| Crystal | Space group | System | Theory | Remark | Calculated direct gap E_g,dir [eV] | measured |
|---|---|---|---|---|---|---|
| rubidium sodium bismuth fluoride (Rb2NaBiF6) | P4/mmm | - | HSE06@PBE | - | 4.480 | - |
| tantalum pentafluoride (TaF5) | I4/m | - | PBE+D3(BJ) | - | 5.176 | - |
| cinnabar-type mercury telluride | - | biaxially strained by +2.25% in the (0001) plane, cell otherwise fixed | GW (G0W0 from PBE) | - | 0.887 | unstrained HgTe (zincblende, F-43m): band gap = 0.0 eV (298 K, zero-gap, direct) |
| w-boron nitride | - | uniaxial strain ∥ [1-100]: +2.4% | HSE06@PBE | - | 9.367 | BN (hexagonal layered, P63/mmc): smallest direct gap = 6.36 eV (film, 300 K, photocurrent excitation spectroscopy) |
| cesium dihydrogen phosphate (CsH2PO4) | P21/m | biaxially strained by +0.75% in the (001) plane | revPBE+D3(BJ) | - | 5.457 | - |
| calcium fluoride (CaF2) | Fm-3m | biaxially strained by -3% in the (001) plane | GW (G0W0 from LDA) | - | 11.43 | unstrained CaF2 (Fm-3m): smallest direct gap = 12.1 eV (far-UV reflectance) |
| Al2PAs | P3m1 | - | r2SCAN+D3(BJ) | - | 2.254 | - |
| GaAl3PSb2As | Pm | - | DFT-HSE06 | - | 1.417 | - |
| hafnium zirconium sulfide (Hf2ZrS6) | R-3 | biaxially strained by +1.5% in the (0001) plane | PBE0@PBE | - | 3.208 | - |
| HfZrS4 | P-3m1 | on the lattice of HfTiS4 | DFT-HSE06 | - | 2.133 | - |
| ScCu2GaO4 | P-3m1 | -0.8% uniaxial strain along [0001] | DFT-HSE06 | - | 3.676 | - |
| scandium indium nitride (Sc3InN4) | Pm-3m | P = 20 GPa | DFT-HSE06 | - | 1.663 | - |
| sodium copper selenide (NaCuSe) | P4/nmm | uniaxial strain ∥ [110]: -1.2% | DFT-HSE06 | - | 1.262 | - |
| β-cristobalite silica | I-42d | biaxially strained by +0.5% in the (001) plane | HSE06@PBE | - | 7.513 | unstrained SiO2 (P42/mnm): optical gap = 8.75 eV (single crystal, 290 K, optical absorption threshold) |
| rocksalt barium sulfide | Fm-3m | - | DFT-r2SCAN | - | 2.662 | smallest direct gap = 3.94 eV (NaCl type, single crystal, 2 K, direct gap at X point) |
| InScO3 | P3m1 | - | DFT (LDA) | - | 2.139 | - |
| B1 yttrium nitride | - | - | DFT-HSE06 | - | 1.606 | smallest direct gap = 1.45 eV (powder, optical absorption edge) |
| magnesium zinc telluride (MgZnTe2) | P3m1 | biaxially strained by +2% in the (0001) plane | PBE+D3(BJ) | - | 1.198 | - |
| Ru2GeSi | P21 | - | GW (G0W0 from PBEsol) | doubtful: the step to a band edge, which was taken from another method's bands, may not hold here | 0.481 | RuSi0.5Ge0.5 (alloy, P213): band gap = 0.2 eV (electrical transport) |
| SnGe4SiN8 | C2/m | biaxially strained by -1.2% in the (010) plane | DFT-PBE | - | 1.454 | - |
| CsPbClI2 | P4/mmm | - | HSE06@PBE | - | 1.988 | - |
| Ba3Sc2O5F2 | I4/mmm | - | LAK | - | 4.429 | - |
| silver(III) oxide (Ag2O3) | Fdd2 | - | GLLB-SC | - | 1.536 | - |
| GaP | P63mc | on the lattice of InP | r2SCAN+SOC | - | 0.160 | unstrained GaP (F-43m): smallest direct gap = 2.8 eV |
| CaH2O2 | - | atomically thin sheet, both in-plane lattice constants changed by -1.5% | DFT-PBE | - | 3.688 | - |
| Ag3AuI4 | P3m1 | -1.5% biaxial strain in the (0001) plane | r2SCAN+rVV10 | - | 1.229 | - |
| SbOCl3 | P42/mnm | P = 1.5 GPa | DFT (LDA) | - | 1.569 | - |
| GaBAsP | R3m | - | HSE06@PBE | - | 2.009 | - |
| copper indium aluminum oxide (Cu2InAlO4) | P2/m | - | DFT-HSE06 | - | 2.479 | - |
| Sn2Ge2SeTe3 | Cm | - | DFT-PBEsol | - | 0.390 | - |
| tetragonal strontium carbide | I4/mmm | - | DFT-PBEsol | - | 2.262 | - |
| BaCd2CSe | P3m1 | biaxially strained by -1% in the (0001) plane | DFT-PBEsol | doubtful: the gap is so narrow that the bands may be crossed or inverted | 0.029 | - |